| Crystal | Space group | System | Theory | Remark | Result | experimental value |
|---|---|---|---|---|---|---|
| TiGeO<sub>4</sub> | Cmmm, orthorhombic | +1.5% uniaxial strain along [001] | r2SCAN | - | lattice constant a 6.350 angstrom; unit-cell parameter b 6.402 angstrom; cell parameter along the c axis 2.946 angstrom; density ρ 5.117 g cm⁻³; average nearest-neighbor distance ⟨d<sub>NN</sub>⟩ 1.914 angstrom; min. O–1NN distance 1.905 angstrom | - |
| AgBS<sub>2</sub> | I-42d, tetragonal | - | r2SCAN | - | lattice constant a 5.491 angstrom; cell parameter along the c axis 8.546 angstrom; density ρ 4.712 g cm⁻³; average nearest-neighbor distance ⟨d<sub>NN</sub>⟩ 2.100 angstrom; min. B–1NN distance 1.950 angstrom; distance from B to its farthest first-shell neighbor 1.950 angstrom | - |
| Sr2CaSnTe4 | P2/m | - | r2SCAN | - | lattice constant a 8.030 angstrom; unit-cell parameter b 4.632 angstrom; cell parameter along the c axis 8.045 angstrom; density ρ 4.968 g cm⁻³; average nearest-neighbor distance ⟨d<sub>NN</sub>⟩ 3.251 angstrom; β angle of the conventional unit cell 109.4 deg | - |
| L12 Ag<sub>3</sub>In | - | - | r2SCAN | - | lattice constant a 4.188 angstrom; density ρ 9.908 g cm⁻³; average nearest-neighbor distance ⟨d<sub>NN</sub>⟩ 2.962 angstrom | a = 4.144 Å (diffraction) |
| Mn2Sb | P4/nmm | - | PBEsol | not the ground state | lattice constant a 3.863 angstrom; cell parameter along the c axis 6.216 angstrom; density ρ 8.294 g cm⁻³; average nearest-neighbor distance ⟨d<sub>NN</sub>⟩ 2.611 angstrom | a = 4.08, c = 6.56 Å (Cu2Sb type), density = 7 g/cm³ (tetragonal, 298 K) |
| Sn<sub>2</sub>Ge<sub>2</sub>SSe<sub>3</sub> | Pm, monoclinic | +1% biaxial strain in the (001) plane | r2SCAN+rVV10 | - | lattice constant a 4.582 angstrom; unit-cell parameter b 3.956 angstrom; density ρ 5.377 g cm⁻³; average nearest-neighbor distance ⟨d<sub>NN</sub>⟩ 2.607 angstrom; min. Sn–1NN distance 2.622 angstrom; distance from Sn to its farthest first-shell neighbor 2.755 angstrom | - |
| LaRuGe | P4/nmm, tetragonal | - | r2SCAN | - | lattice constant a 4.338 angstrom; cell parameter along the c axis 7.078 angstrom; density ρ 7.794 g cm⁻³; average nearest-neighbor distance ⟨d<sub>NN</sub>⟩ 2.702 angstrom | - |
| Ba2CaS3 | P-3m1 | - | r2SCAN | - | lattice constant a 4.364 angstrom; cell parameter along the c axis 10.77 angstrom; density ρ 3.842 g cm⁻³; average nearest-neighbor distance ⟨d<sub>NN</sub>⟩ 3.062 angstrom | - |